First-principles data

- rhombohedral AgAlS<sub>2</sub> (No. 166): DFT-HSE06 calculated minimum direct band gap 3.204 eV [experiment: AgAlS2 (I-42d): band gap = 3.19 eV (the energy of the direct band-edge exciton, at 300 K, by thermoreflectance spectroscopy, on a single crystal)]
- monoclinic Cs<sub>2</sub>SrZn<sub>2</sub>S<sub>4</sub> (No. 12): DFT-HSE06 calculated minimum direct band gap 3.415 eV
- tetragonal ordered Ga<sub>0.5</sub>Al<sub>0.5</sub>N (No. 129): SG4 calculated minimum direct band gap 2.297 eV
- MgBeSi2P4 (I-4): LAK calculated minimum direct band gap 1.952 eV
- tetragonal NaSr<sub>2</sub>AsO (No. 123): r2SCAN+rVV10 calculated minimum direct band gap 0.854 eV
- orthorhombic Cd<sub>3</sub>SSe<sub>2</sub> (No. 36): DFT-PBEsol calculated minimum direct band gap 0.716 eV
- trigonal CdSnTeO<sub>6</sub> (No. 149): LAK calculated minimum direct band gap 2.667 eV
- monoclinic ordered Al<sub>0.5</sub>Sc<sub>0.5</sub>N (No. 12), (100) biaxial strain, ε<sub>∥</sub> = +3%, ε<sub>⊥</sub> = 0: RS-DDH calculated minimum direct band gap 2.412 eV
- monoclinic ordered Sr<sub>0.5</sub>Ca<sub>0.5</sub>ScPO (No. 6): DFT-PBEsol calculated minimum direct band gap 1.522 eV
- CaBr3 (P-1), on the lattice of SrBr3: SOGGA11-X calculated minimum direct band gap 4.406 eV
- monoclinic Ga<sub>3</sub>Al<sub>2</sub>N<sub>4</sub>P (No. 8), +1% isotropic strain within the (010) plane: DFT-HSE06 calculated minimum direct band gap 1.173 eV, elastic strain energy 2.825 meV per atom, mean biaxial stress (tension positive) 3.621 GPa
- tetragonal Cs<sub>2</sub>ZrBr<sub>5</sub>I (No. 107): evGW@r2SCAN calculated minimum direct band gap 5.597 eV
- monoclinic Li<sub>3</sub>PSSe<sub>3</sub> (No. 8): DD-PBE0 calculated minimum direct band gap 3.680 eV
- monoclinic PbCd<sub>2</sub>ZnSe<sub>4</sub> (No. 6): SCAN calculated minimum direct band gap 1.548 eV
- CdZnSi2SbP3 (P1), at 4 GPa: DFT-PBEsol calculated minimum direct band gap 0.817 eV
- Na4BaP2 (R-3m), on the lattice of Na4BaAs2: r2SCAN+D4 calculated minimum direct band gap 1.286 eV